Task: estimate the PET-OMat-S (machine-learned potential) result for Nb2B3 (Cmcm).
Answer: cell volume per atom 10.2 A^3/atom

Task: estimate the r2SCAN result for Ta3NbP4 (Cm).
Answer: cell volume per atom 15.4 A^3/atom

Task: estimate the r2SCAN result for tetragonal TiTaNiAu intermetallic (P4mm, #99).
Answer: cell volume per atom 15.4 A^3/atom

Task: estimate the r2SCAN result for tetragonal Ru2CoNi2Al5 intermetallic (P4mm, #99).
Answer: cell volume per atom 12.3 A^3/atom

Task: estimate the r2SCAN result for rhombohedral La2AsBi (R-3m, #166).
Answer: cell volume per atom 33.2 A^3/atom

Q: What does PBEsol give for tetragonal Ca2CuSb (calcium copper antimonide) (I4/mmm, #139)?
A: The cell volume per atom is 24.6 A^3/atom.

Task: estimate the PBEsol result for Mn2Ga5 (P4/mbm).
Answer: cell volume per atom 14.3 A^3/atom
Experiment gives it a volume of 15.19 Å³/atom (293 K, diffraction).

Q: What does PBEsol give for hexagonal Hf6CuTe2 (hafnium copper telluride) (P-62m, #189)?
A: The cell volume per atom is 20.1 A^3/atom.

Q: What does r2SCAN give for tetragonal RbHI2 (I4/mcm, #140)?
A: The cell volume per atom is 38.2 A^3/atom.

Q: What does PBEsol give for rhombohedral Sn4S7O (R3, #146)?
A: The cell volume per atom is 19.5 A^3/atom.

Q: What does r2SCAN give for Mg2Cd2S2TeSe (Pm)?
A: The cell volume per atom is 27.2 A^3/atom.

Q: What does PET-OMat-S (machine-learned potential) give for Ru2Nb2C3 (P-1)?
A: The cell volume per atom is 12.2 A^3/atom.